Computed values

1. calcite-type CoCO$_3$: HSEsol K$_0$ 142 GPa; vs measured: bulk modulus = 125 GPa (calcite structure, powder, 300 K, high-pressure energy-dispersive XRD)